When Au₁₂CuIn₃ [No. 38] is calculated with DFT-r2SCAN, the lattice constant a is 4.716 Å, the b is 11.58 Å and the lattice constant c is 10.45 Å.

We ran PET-OMat-S (machine-learned potential) on the NbPtSi(001) surface [No. 62] (thickness t = 11.0 Å) and found that its surface energy is 2.2 J/m2.

As measured, BaNb2O6 (C2221) has a band gap of 3.84 eV (powder, diffuse reflectance). We ran DD-r2SCANH on BaNb₂O₆ [No. 12] and found that its calculated maximum gap around the Fermi energy is 6.128 eV and its calculated highest occupied to lowest unoccupied eigenvalue gap is 6.128 eV.

We ran DFT-r2SCAN on a neutral oxygen interstitial (Oᵢ) in Mo₂Rh₅Co [No. 38] (relative to the pure elements, supercell of 32 atoms) and found that its formation energy E_f is 0.3 eV.

When the ScPd(010) surface [No. 63] (thickness t = 9.8 Å) is calculated with r2SCAN+D3(BJ)-ATM, the surface energy is 1.4 J/m2.

When a zinc atom occupying an indium lattice site (Zn_In) (site 3 of 3) in In₃Ga₅P₂As₆ [No. 1] (1 of 6 replaced) is calculated with DFT-HSE06, the calculated maximum gap around the Fermi energy is 0.759 eV and the calculated highest occupied to lowest unoccupied eigenvalue gap is 0.000 eV.

When neutral antisite antimony on the selenium sublattice (Sb_Se) (6-fold site) in Sb₂Se [No. 164] (Sb-rich case, periodic cell with 36 atoms) is calculated with PET-OMat-S+D3(BJ) (machine-learned potential), the formation energy E_f is 0.5 eV.

When Cs₃La₃TeS₅ [No. 8] is calculated with DFT-PBEsol, the ΔE_f is -1.8 eV atom⁻¹.